{"compound": "Ba2AgSi", "space_group": "R3m", "method": "r2SCAN", "remark": "doubtful", "ρ_ph(300 K) in the ab plane [μΩ-cm]": 30.37, "e-ph resistivity at 300 K (I ∥ c) [μΩ-cm]": 219.9, "electron-phonon mass enhancement parameter λ": 0.246, "mean free path of electrons at 300 K [nm]": 13.02}
{"compound": "RhCu4Al3", "space_group": "P3m1", "method": "r2SCAN", "ρ_ph(300 K) in the ab plane [μΩ-cm]": 11.82, "e-ph resistivity at 300 K (I ∥ c) [μΩ-cm]": 12.19, "electron-phonon mass enhancement parameter λ": 0.244, "mean free path of electrons at 300 K [nm]": 12.66}
{"compound": "Mo2H", "space_group": "I41/amd", "method": "r2SCAN", "remark": "doubtful", "ρ_ph(300 K) in the ab plane [μΩ-cm]": 83.61, "e-ph resistivity at 300 K (I ∥ c) [μΩ-cm]": 98.60, "electron-phonon mass enhancement parameter λ": 2.131, "mean free path of electrons at 300 K [nm]": 1.202}
{"compound": "ZrPtPd2", "space_group": "P4/mmm", "method": "r2SCAN", "ρ_ph(300 K) in the ab plane [μΩ-cm]": 13.52, "e-ph resistivity at 300 K (I ∥ c) [μΩ-cm]": 14.37, "electron-phonon mass enhancement parameter λ": 0.093, "mean free path of electrons at 300 K [nm]": 54.84}
{"compound": "VZn3Cu2", "space_group": "P4/mmm", "method": "r2SCAN", "ρ_ph(300 K) in the ab plane [μΩ-cm]": 9.444, "e-ph resistivity at 300 K (I ∥ c) [μΩ-cm]": 17.56, "mean free path of electrons at 300 K [nm]": 10.47}
{"compound": "Y3GaN", "space_group": "Pm-3m", "system": "+1.6% uniaxial strain along [001]", "method": "PBEsol", "ρ_ph(300 K) in the ab plane [μΩ-cm]": 26.29, "e-ph resistivity at 300 K (I ∥ c) [μΩ-cm]": 26.39, "electron-phonon mass enhancement parameter λ": 0.233, "mean free path of electrons at 300 K [nm]": 8.994}
{"compound": "MgGe2", "space_group": "R-3m", "method": "PBEsol", "ρ_ph(300 K) in the ab plane [μΩ-cm]": 49.68, "e-ph resistivity at 300 K (I ∥ c) [μΩ-cm]": 24.12, "electron-phonon mass enhancement parameter λ": 0.721, "mean free path of electrons at 300 K [nm]": 5.193}
{"compound": "TaRhNiCu", "space_group": "I-4m2", "method": "r2SCAN", "ρ_ph(300 K) in the ab plane [μΩ-cm]": 16.40, "e-ph resistivity at 300 K (I ∥ c) [μΩ-cm]": 7.644, "electron-phonon mass enhancement parameter λ": 0.222, "mean free path of electrons at 300 K [nm]": 9.916}
{"compound": "Sc3S2", "space_group": "R-3m", "system": "-1.2% uniaxial strain along [0001]", "method": "r2SCAN", "ρ_ph(300 K) in the ab plane [μΩ-cm]": 106.2, "e-ph resistivity at 300 K (I ∥ c) [μΩ-cm]": 66.22, "electron-phonon mass enhancement parameter λ": 0.400, "mean free path of electrons at 300 K [nm]": 2.795}
{"compound": "MgScAu2", "space_group": "P4/mmm", "method": "r2SCAN", "ρ_ph(300 K) in the ab plane [μΩ-cm]": 14.93, "e-ph resistivity at 300 K (I ∥ c) [μΩ-cm]": 12.30, "electron-phonon mass enhancement parameter λ": 0.479, "mean free path of electrons at 300 K [nm]": 7.398}
{"compound": "CaAlIn5", "space_group": "P4/mmm", "method": "r2SCAN", "ρ_ph(300 K) in the ab plane [μΩ-cm]": 15.57, "e-ph resistivity at 300 K (I ∥ c) [μΩ-cm]": 16.00, "electron-phonon mass enhancement parameter λ": 0.632, "mean free path of electrons at 300 K [nm]": 8.393}
{"compound": "BaPd2Si", "space_group": "R-3m", "system": "on the lattice of BaPd2Ga", "method": "PBEsol", "ρ_ph(300 K) in the ab plane [μΩ-cm]": 13.10, "e-ph resistivity at 300 K (I ∥ c) [μΩ-cm]": 174.2, "electron-phonon mass enhancement parameter λ": 0.493, "mean free path of electrons at 300 K [nm]": 6.241}
{"compound": "LaNi2P2", "space_group": "I4/mmm", "system": "-1% biaxial strain in the (001) plane", "method": "PBEsol", "ρ_ph(300 K) in the ab plane [μΩ-cm]": 26.90, "e-ph resistivity at 300 K (I ∥ c) [μΩ-cm]": 17.93, "electron-phonon mass enhancement parameter λ": 0.305, "mean free path of electrons at 300 K [nm]": 7.699, "lab value": "unstrained LaNi2P2 (I4/mmm): resistivity 152 μΩ cm (polycrystal, 300 K, four-probe ac)"}
{"compound": "LaCuNiGe2", "space_group": "I-4m2", "method": "r2SCAN", "ρ_ph(300 K) in the ab plane [μΩ-cm]": 20.87, "e-ph resistivity at 300 K (I ∥ c) [μΩ-cm]": 11.83, "electron-phonon mass enhancement parameter λ": 0.363, "mean free path of electrons at 300 K [nm]": 8.309}
{"compound": "Zr2Se", "space_group": "P4/nmm", "method": "r2SCAN", "ρ_ph(300 K) in the ab plane [μΩ-cm]": 58.81, "e-ph resistivity at 300 K (I ∥ c) [μΩ-cm]": 212.9, "electron-phonon mass enhancement parameter λ": 0.675, "mean free path of electrons at 300 K [nm]": 4.706}
{"compound": "Mo4ZnGaC2", "space_group": "P-6m2", "method": "r2SCAN", "ρ_ph(300 K) in the ab plane [μΩ-cm]": 18.68, "e-ph resistivity at 300 K (I ∥ c) [μΩ-cm]": 102.0, "electron-phonon mass enhancement parameter λ": 0.531, "mean free path of electrons at 300 K [nm]": 4.832}